DFT results

1. Ti<sub>4</sub>B<sub>3</sub>C (Pm), (001)-plane biaxial strain: +0.8%: GGA-PBE density of states within about 0.2 eV of the Fermi level 0.478 states/eV per atom, energy relative to the unstrained cell 1.957 meV/atom, mean in-plane stress, positive in tension 3.863 GPa
2. PbSiGe<sub>2</sub> (Pmm2), +6.75% [100]/[001] shear strain: GGA-PBEsol density of states within about 0.2 eV of the Fermi level 0.108 states/eV per atom, energy relative to the unstrained cell 14.46 meV/atom, shear stress 2.587 GPa
3. CoB (Pnma), (001)-plane biaxial strain: +1.6%: GGA-PBE (remark: doubtful) density of states within about 0.2 eV of the Fermi level 0.200 states/eV per atom
4. MoP (P-6m2): rSCAN density of states within about 0.2 eV of the Fermi level 0.361 states/eV per atom, mean Fermi velocity 6.604 10⁵ m/s
5. Hf<sub>3</sub>AuZn<sub>2</sub> (P-3m1): GGA-PBEsol density of states within about 0.2 eV of the Fermi level 0.956 states/eV per atom
6. fct CoPt: GGA-PBE density of states within about 0.2 eV of the Fermi level 1.080 states/eV per atom, mean Fermi velocity 3.956 10⁵ m/s, spin polarisation near the Fermi level -63.64 %, largest spin moment on one atom 1.936 μB; vs observed: ordered moment 1.7 μB (for Co, on a powder)
7. HfWZr<sub>2</sub>Si<sub>4</sub> (Pm), lattice fixed to that of HfWTi<sub>2</sub>Si<sub>4</sub>: revTPSS density of states within about 0.2 eV of the Fermi level 0.454 states/eV per atom
8. Ag<sub>3</sub>Zn<sub>3</sub>Ge<sub>2</sub> (Pmm2): PBE+D3 density of states within about 0.2 eV of the Fermi level 0.323 states/eV per atom
9. Ba<sub>3</sub>Al<sub>2</sub>Si<sub>2</sub> (Immm), (100)-plane biaxial strain: +1.5%: r²SCAN density of states within about 0.2 eV of the Fermi level 0.398 states/eV per atom, energy relative to the unstrained cell 3.431 meV/atom, mean in-plane stress, positive in tension 1.191 GPa
10. ReSeTe, sheet: r²SCAN density of states within about 0.2 eV of the Fermi level 0.323 states/eV per atom
11. Ti<sub>5</sub>C<sub>2</sub>N<sub>3</sub> (C2/m), (001)-plane biaxial strain: +1%: GGA-PBE density of states within about 0.2 eV of the Fermi level 0.358 states/eV per atom, energy relative to the unstrained cell 3.707 meV/atom, mean in-plane stress, positive in tension 5.850 GPa
12. Sc<sub>2</sub>AlP<sub>3</sub> (P-6m2), pressurized to 7.5 GPa: r²SCAN density of states within about 0.2 eV of the Fermi level 0.159 states/eV per atom
13. TiFe<sub>3</sub>N (Pm-3m): rSCAN (remark: doubtful) density of states within about 0.2 eV of the Fermi level 0.870 states/eV per atom, spin polarisation near the Fermi level -70.46 %, largest spin moment on one atom 2.161 μB
14. TaWMoN<sub>3</sub> (R3), (0001)-plane biaxial strain: -0.75%: r²SCAN density of states within about 0.2 eV of the Fermi level 0.470 states/eV per atom, energy relative to the unstrained cell 2.667 meV/atom, mean in-plane stress, positive in tension -5.535 GPa
15. ZrTaNb2N4 (P3m1), -2.4% biaxial strain in the (0001) plane: r²SCAN density of states within about 0.2 eV of the Fermi level 0.193 states/eV per atom, energy relative to the unstrained cell 30.45 meV/atom, mean in-plane stress, positive in tension -19.11 GPa
16. ZrCrN2 (R-3m), at 6 GPa: r²SCAN density of states within about 0.2 eV of the Fermi level 0.184 states/eV per atom, mean Fermi velocity 7.304 10⁵ m/s, spin polarisation near the Fermi level -81.73 %, largest spin moment on one atom 2.350 μB
17. La<sub>2</sub>RuAlO<sub>6</sub> (P4/mmm), pressurized to 8 GPa: GGA-PBE density of states within about 0.2 eV of the Fermi level 0.341 states/eV per atom
18. CaYSbS (P4/mmm): rev-vdW-DF2 density of states within about 0.2 eV of the Fermi level 0.042 states/eV per atom, shear modulus (Hill average) 39.51 GPa, Young's modulus (Hill average) 96.80 GPa, elastic constant C11 105.2 GPa, elastic constant C12 54.11 GPa, elastic constant C13 18.37 GPa
19. CoCu (P-6m2), +1.6% uniaxial strain along [11-20]: GGA-PBEsol density of states within about 0.2 eV of the Fermi level 1.042 states/eV per atom, mean Fermi velocity 3.117 10⁵ m/s, spin polarisation near the Fermi level -67.89 %, largest spin moment on one atom 1.696 μB, energy relative to the unstrained cell 1.353 meV/atom
20. Sb<sub>2</sub>GaP<sub>2</sub>As (P3m1): r²SCAN (remark: doubtful: it relaxed to a cell whose proportions differ from the given one's by over 8%) density of states within about 0.2 eV of the Fermi level 0.148 states/eV per atom
21. Ag<sub>2</sub>CuSn (P3m1): RPBE density of states within about 0.2 eV of the Fermi level 0.359 states/eV per atom, mean Fermi velocity 9.519 10⁵ m/s
22. LiPtF<sub>6</sub> (R-3), +0.5% [0001] uniaxial strain: GGA-PBE density of states within about 0.2 eV of the Fermi level 1.012 states/eV per atom, energy relative to the unstrained cell 0.017 meV/atom, uniaxial stress, positive in tension 0.177 GPa
23. WNbC (R3m): LDA density of states within about 0.2 eV of the Fermi level 0.597 states/eV per atom, mean Fermi velocity 5.038 10⁵ m/s
24. ZrSnTe (P4/nmm): LDA density of states within about 0.2 eV of the Fermi level 0.263 states/eV per atom, shear modulus (Hill average) 64.77 GPa, Young's modulus (Hill average) 159.1 GPa, elastic constant C11 164.6 GPa, elastic constant C12 75.19 GPa, elastic constant C13 51.50 GPa